Simulation summary

r2SCAN+D3(BJ)-ATM gives KAuSe2O8 (P-1, #2) (remark: doubtful) a harmonic mean of the directional hole effective masses of 4.403 m0.
r2SCAN+rVV10 predicts that Au2Ga2S3Se (C2) (remark: doubtful: it includes the strain energy of another functional's geometry) has an E_form of -0.47 eV/atom.
PBEsol+DMFT predicts that LiCo2Si (Fm-3m, #225) has a maximum long-time d-shell magnetic moment in the paramagnetic phase of 0.103 Bohr magnetons, a max. instantaneous d moment of 1.333 Bohr magnetons and a quasiparticle mass renormalization of 1.377.
PET-MAD-S 1.6 (machine-learned potential) gives Sr2La4Pd3Pt3 (I4/mmm, #139) a C44 of 11.06 GPa, a Poisson's ratio (Voigt–Reuss–Hill average) of 0.373, a polycrystalline longitudinal elastic wave velocity v_l of 3.022 km/s, a transverse wave speed c_T in a polycrystalline solid of 1.359 km/s and a Debye temperature derived from elastic moduli of 157.2 K.
optB86b-vdW predicts that YAu4 (I4/mmm, #139) has a D(E) averaged from about 0.2 eV below to about 0.2 eV above E_F of 0.388 states/eV per atom.
r2SCAN gives TiCo3Al2 (P4/mmm, #123) a length of lattice vector a of 2.893 Å, a lattice parameter c of 8.596 Å, a ρ_calc of 6.433 g/cc, a mean nearest-neighbour (NN) spacing of 2.487 Å and an average bond length from Ti to its 8 closest atoms of 2.502 Å.
GAM gives Y3Zn2Si (P4/mmm, #123) (remark: without LO-TO splitting) a highest-frequency Γ mode without LO–TO splitting of 270 cm^-1.
PET-OMAD-S+D3(BJ) (machine-learned potential) predicts that HfO2 (Pca21, #29) (pressurized to 5 GPa) has an orientation-averaged phonon thermal conductivity at 300 K of 13.77 W/(m K) and a mean phonon thermal conductivity κ_ph at 300 K, excluding phonon-isotope scattering of 13.82 W/(m K). Measurements on HfO2 (phase not stated) at ambient pressure find a thermal conductivity of 1.7 W/(m K).
r2SCAN gives Sr3BN3 (P4/mmm, #123) (remark: doubtful) a κ_L along the c axis at 300 K of 3.397 W/(m K).
PBEsol predicts that Cu2GeSe2Te (Imm2, #44) has a Debye temperature derived from elastic moduli of 253.7 K.
PET-OMAD-S (machine-learned potential) predicts that HfHgSe2 (R-3m, #166) has a volume per atom of 28.4 Å3/atom.
r2SCAN+D3(BJ) predicts that Ga2AlTe3 (C2/m) (-2.4% uniaxial strain along [010]) has a lowest zone-center optical phonon frequency (negative if imaginary) of 42.71 cm^-1.
r2SCAN predicts that Ba2CdTeO6 (R-3, #148) ((0001) in-plane biaxial strain of +1.2%) has a calculated bandgap energy of 1.85 eV. As measured, unstrained Ba2CdTeO6 (I4/m) has a band gap of 3.3 eV (powder, diffuse reflectance).
PET-OMat-S (machine-learned potential) predicts that LuAl2Si2 (P-3m1, #164) ((0001) in-plane biaxial strain of -1.6%) (remark: without LO-TO splitting) has a highest-frequency Γ mode without LO–TO splitting of 388 cm^-1.
HSE06 gives Mg2La (Fd-3m, #227) (remark: doubtful) a D(E) averaged from about 0.2 eV below to about 0.2 eV above E_F of 0.732 states/eV per atom.
PBEsol gives WSi5C6 (C222) (remark: without LO-TO splitting) a highest-frequency Γ mode without LO–TO splitting of 817 cm^-1.
BEEF-vdW gives Sc2C (R-3m, #166) a volume per atom of 17.7 Å3/atom.
Stillinger-Weber (force field) gives Hg2Cd2Se3Te (Pm) (+0.75% biaxial strain in the (100) plane) (remark: without LO-TO splitting) a highest-frequency Γ mode without LO–TO splitting of 237 cm^-1.
MS1 gives BaSb2O6 (P4/mmm, #123) a volume per atom of 14.3 Å3/atom. In experiments on BaSb2O6 (P-31m), the volume is 15.59 Å³/atom (294 K, diffraction).
r2SCAN+SOC predicts that YCo2P2 (I4/mmm, #139) has a magnetic moment of 0.32 Bohr magnetons per atom.
HSE06 predicts that beta-WO3 (Pbcn, #60) (pressurized to 12 GPa) has a lowest zone-center optical phonon frequency (negative if imaginary) of -101.7 cm^-1.
HSE06 predicts that ordered Mg0.25Zn0.75Se0.5Te0.5 (Cm, #8) has an E_form of -0.85 eV/atom.
MACE-MPA-0 (machine-learned potential) predicts that ordered Cd0.75Hg0.25S0.5Te0.5 (P3m1, #156) (under uniaxial strain of +2% in the [0001] direction) (remark: without LO-TO splitting) has a highest-frequency Γ mode without LO–TO splitting of 240 cm^-1.
r2SCAN gives 6H-SiC (P63mc, #186) ((11-20) in-plane biaxial strain of +2%) an E_strained − E_unstrained of 14.43 meV per atom and a mean in-plane stress σ_∥ (positive = tensile) of 10.86 GPa.